Formula, Symmetry, System, Functional, Computed energy gap [eV], lab value
CsBiF₄, R3̄m, -, mBJ, 5.9, -
InAlAsSb, Pmm2, -, GW (G0W0@PBE), 0.6, -
Al₂Ga₆Te₃Se₃S₂, Pm, -, HSE06@PBE, 1.6, -
marcasite FeS₂, -, -1% biaxial strain in the (001) plane, GW (G0W0@PBE), 0.8, -
cubic ReO₃, -, -, revPBE, 0.0, "band gap = 0 eV (metallic, no gap)"
tetragonal BaTiO3, P4mm, on the lattice of PbTiO3, hybrid DFT (HSE06), 3.4, unstrained BaTiO3 (P4mm): band gap = 3.2 eV
ZrSeTe, P6₃mc, on the lattice of MoSeTe, DFT (LDA), 0.0, -
LaNbO₄, P4̄m2, -, DFT (PBEsol), 1.4, "LaNbO4 (C2/c): optical gap = 4.35 eV (from a fit that allows for excitons, at an unstated temperature, by diffuse reflectance, on a powder)"
Al₄TeSe₂S, P3, +2% biaxial strain in the (0001) plane, HSE06@PBE, 1.6, -
S, P3₁21, -, HSE06+D3(BJ), 2.8, S (Fddd): band gap = 2.6 eV (300 K)
B₂NAs, P3m1, at 2 GPa, rev-vdW-DF2, 0.0, -
CdZnSSe, P6̄m2, -, HSEsol, 2.1, "Cd0.5Zn0.5S0.5Se0.5 (wurtzite, P63mc): band gap = 2.43 eV (film, 300 K, optical transmission)"